## fluorite-type CoSi2, uniaxial ε_[110] = +2%, ε⊥ = 0
GGA-PBEsol results
remark: without LO-TO splitting
highest Γ-point phonon frequency: 336 cm^-1

## ZnSe, -2% (111) biaxial strain
Stillinger-Weber (force field) results
remark: without LO-TO splitting
highest Γ-point phonon frequency: 346 cm^-1
experiment: unstrained ZnSe (zinc blende, F-43m): highest zone-centre phonon 205 cm⁻¹ (powder, 300 K, Raman scattering)

## WNbMo2 in Fm-3m, #225
r2SCAN meta-GGA results
remark: without LO-TO splitting
highest Γ-point phonon frequency: 251 cm^-1

## ZnAl2Se4 in Fd-3m
GGA-PBEsol results
remark: without LO-TO splitting
highest Γ-point phonon frequency: 384 cm^-1

## TiTaVC3 in I4mm, #107
GGA-PBEsol results
remark: without LO-TO splitting
highest Γ-point phonon frequency: 731 cm^-1

## YB2C2 in P4/mbm, #127
PET-OMAD-S (machine-learned potential) results
remark: without LO-TO splitting
highest Γ-point phonon frequency: 1340 cm^-1

## NbCo2Al in P4/mmm
MACE-MPA-0 (machine-learned potential) results
remark: without LO-TO splitting
highest Γ-point phonon frequency: 318 cm^-1

## AlB2N2P in I-4m2, #119
PET-MAD-S 1.6 (machine-learned potential) results
remark: without LO-TO splitting
highest Γ-point phonon frequency: 947 cm^-1

## TiHfCN in P4/mmm
GGA-PBEsol results
remark: without LO-TO splitting
highest Γ-point phonon frequency: 643 cm^-1

## L12 YPt3 in Pm-3m, +2% biaxial strain in the (001) plane
r2SCAN meta-GGA results
remark: without LO-TO splitting
highest Γ-point phonon frequency: 193 cm^-1

## Co2ZrSi2 in I4/mmm, #139, under an applied pressure of 5 GPa
GGA-PBEsol results
remark: without LO-TO splitting
highest Γ-point phonon frequency: 537 cm^-1

## InMgBi in P4/nmm, #129
SevenNet-0 (machine-learned potential) results
remark: without LO-TO splitting
highest Γ-point phonon frequency: 162 cm^-1

## LiBGeS4 in I-4, #82
GGA-PBEsol results
remark: without LO-TO splitting
highest Γ-point phonon frequency: 670 cm^-1

## InAl2P2N in P3m1
GGA-PBEsol results
remark: without LO-TO splitting
highest Γ-point phonon frequency: 680 cm^-1

## Al2NP in R-3m, #166
r2SCAN meta-GGA results
remark: without LO-TO splitting
highest Γ-point phonon frequency: 513 cm^-1

## NaCl-type LiBr, under an applied pressure of 10 GPa
GGA-PBEsol results
remark: without LO-TO splitting
highest Γ-point phonon frequency: 311 cm^-1
experiment: LiBr (Fm-3m): highest zone-centre phonon 170 cm⁻¹ (film, far-infrared transmission)

## L21 HfAu2In
PET-OMAD-S (machine-learned potential) results
remark: without LO-TO splitting
highest Γ-point phonon frequency: 131 cm^-1

## delafossite AgRhO2 in R-3m
GGA-PBE results
remark: without LO-TO splitting
highest Γ-point phonon frequency: 580 cm^-1

## HfSiC2 in P-4m2, -3% uniaxial strain along [100]
GGA-PBEsol results
remark: without LO-TO splitting
highest Γ-point phonon frequency: 765 cm^-1

## RbBiS2 in R-3m, #166
GGA-PBEsol results
remark: without LO-TO splitting
highest Γ-point phonon frequency: 250 cm^-1

## antifluorite Mg2Sn, +3% (001) biaxial strain
PET-MAD-S 1.6 (machine-learned potential) results
remark: without LO-TO splitting
highest Γ-point phonon frequency: 229 cm^-1
experiment: unstrained Mg2Sn (antifluorite, Fm-3m): highest zone-centre phonon 221 cm⁻¹ (ceramic, 300 K, Raman spectroscopy)

## RuSi in P6_3/mmc, #194
GGA-PBEsol results
remark: without LO-TO splitting
highest Γ-point phonon frequency: 393 cm^-1

## NiAl2 in Cmcm
GGA-PBEsol results
remark: without LO-TO splitting
highest Γ-point phonon frequency: 419 cm^-1

## Lu3PbC in Pm-3m, #221, using the Sc3PbC cell parameters
PET-OMAD-S (machine-learned potential) results
remark: without LO-TO splitting
highest Γ-point phonon frequency: 500 cm^-1